First-principles data

Within PET-MAD (a learned potential that was trained on r2SCAN), at its own relaxed structure and not DFT's, alpha-zinc phosphide is found to have an atomic volume of 18 Å³/atom. Measurements on it find a volume of 18.59 Å³/atom (diffraction).
HoRh₂ in Fd3̄m was studied in LAK, where its atomic volume equals 18 Å³/atom. As measured, it has a volume of 17.06 Å³/atom (diffraction).
Ba in Im-3m was studied in DFT-LDA, where its atomic volume equals 54 Å³/atom. In the lab, it shows a volume of 62.50 Å³/atom (5 K, diffraction).
Within GGA-PBE, Tl₃TaS₄ in I4̄3m is found to have an atomic volume of 30 Å³/atom. When Tl3TaS4 (I-43m) is measured, the volume is 28.20 Å³/atom (diffraction).
nickel orthovanadate (Ni₃V₂O₈) in Cmce was studied in PBE+U, where its atomic volume equals 11 Å³/atom. Measurements on it find a volume of 10.65 Å³/atom (diffraction).
Within HSE06 hybrid DFT, NbF5 in C2/m (remark: it relaxed far from the starting structure) is found to have an atomic volume of 19 Å³/atom. As measured, it has a volume of 14.72 Å³/atom (diffraction).
Heusler Ni₂TiSn was studied in r2SCAN+D4, where its atomic volume equals 14 Å³/atom. As measured, it has a volume of 14.11 Å³/atom (diffraction).
barringerite (diiron phosphide) was studied in BEEF-vdW, where its atomic volume equals 11 Å³/atom. Measurements on it find a volume of 11.46 Å³/atom (diffraction).
Within SCAN, lithium nitrate (LiNO₃) in R3̄c is found to have an atomic volume of 9 Å³/atom.
PrNi₅ in P6/mmm was studied in optB88-vdW, where its atomic volume equals 14 Å³/atom. Experimentally, PrNi5 (P6/mmm) has a volume of 14.12 Å³/atom (diffraction).
cadmium chloride (CdCl₂) in R3̄m was studied in HSE06 hybrid DFT, where its atomic volume equals 29 Å³/atom. Experiment gives it a volume of 24.94 Å³/atom (diffraction).
Within r2SCAN+D4, Ag₂VI₃O₁₁ in Pbca is found to have an atomic volume of 14 Å³/atom.